- Co$_3$B in Cmcm, no. 63: r2SCAN atomic volume 9.2 Å³ per atom; vs measured: Co3B (Pnma): volume 9.54 Å³/atom (diffraction)
- Ti$_2$PtO$_6$ in P2$_1$/c, no. 14: r2SCAN atomic volume 10.4 Å³ per atom
- Pd$_2$CuF$_6$ in Pbcn, no. 60: r2SCAN atomic volume 12.9 Å³ per atom
- Pd$_4$Ni$_2$Te in P4/mmm, no. 123: PBEsol atomic volume 15.3 Å³ per atom
- Be$_2$TeSe in I-42d, no. 122: r2SCAN+rVV10 atomic volume 19.6 Å³ per atom
- TiMo3Sn2 in C2/m: r2SCAN atomic volume 19.4 Å³ per atom
- PdTe$_2$ in Fd-3m, no. 227: r2SCAN atomic volume 28.6 Å³ per atom; vs measured: PdTe2 (P-3m1): volume 23.90 Å³/atom (113 K, diffraction)
- NiZnAsBr in R-3m: r2SCAN+rVV10 atomic volume 19.4 Å³ per atom
- AlSi$_2$Bi in P222$_1$, no. 17: r2SCAN+rVV10 atomic volume 25.6 Å³ per atom
- SnAg$_2$Sc in P3m1, no. 156: r2SCAN atomic volume 20.5 Å³ per atom
- CuYBaO$_3$ in Pbcm, no. 57: r2SCAN atomic volume 17.8 Å³ per atom
- IrRh$_4$Zr in F-43m, no. 216: r2SCAN atomic volume 15.4 Å³ per atom
- Ga3Al10O17 in C2/m: r2SCAN atomic volume 10.5 Å³ per atom
- HfGa$_2$O$_3$ in P2$_1$/c, no. 14: r2SCAN atomic volume 14.1 Å³ per atom
- AgIr in P-3m1, no. 164: r2SCAN atomic volume 15.5 Å³ per atom
- OsInBi$_2$O$_7$ in Amm2, no. 38: r2SCAN atomic volume 13.5 Å³ per atom
- Mg3IrO6 in R-3: r2SCAN atomic volume 10.8 Å³ per atom
- ZrSc$_2$Y$_2$P$_3$ in Pnma, no. 62: r2SCAN+rVV10 atomic volume 20.1 Å³ per atom
- Li4CaF6 in P4/mmm: r2SCAN atomic volume 9.7 Å³ per atom
- Mn$_2$Ti$_4$Sc in R-3m, no. 166: r2SCAN atomic volume 17.2 Å³ per atom
- CoSr$_2$TeSe$_5$ in I-4m2, no. 119: r2SCAN atomic volume 26.1 Å³ per atom
- In$_4$FeSbO$_{10}$ in Pm, no. 6: r2SCAN+U atomic volume 12.1 Å³ per atom
- SbAsS$_3$ in Pnma, no. 62: r2SCAN+rVV10 atomic volume 23.7 Å³ per atom
- Be$_3$P$_2$ in I4$_1$/amd, no. 141: r2SCAN atomic volume 13.2 Å³ per atom
- WOCl$_4$ in I4, no. 79: r2SCAN+U+rVV10 atomic volume 23.2 Å³ per atom; vs measured: volume 23.94 Å³/atom (diffraction)
- NiZrWN4 in P-1: r2SCAN atomic volume 12.1 Å³ per atom
- Fe$_3$Tl$_2$CsO$_6$ in P321, no. 150: r2SCAN+rVV10 atomic volume 16.6 Å³ per atom
- Zn2V2O7 in P-1: r2SCAN atomic volume 11.6 Å³ per atom; vs measured: Zn2V2O7 (C2/m): volume 12.71 Å³/atom (diffraction)
- Al$_2$PtMn$_4$B$_4$O$_{12}$ in I-42m, no. 121: r2SCAN+U atomic volume 11.7 Å³ per atom
- Ge$_3$SiO$_8$ in Cmmm, no. 65: HSEsol atomic volume 8.7 Å³ per atom
- Zn$_2$Re$_6$Zr$_3$Hf in P3m1, no. 156: r2SCAN atomic volume 17.1 Å³ per atom
- NiCrY$_2$Si$_4$ in Pmmn, no. 59: r2SCAN atomic volume 16.9 Å³ per atom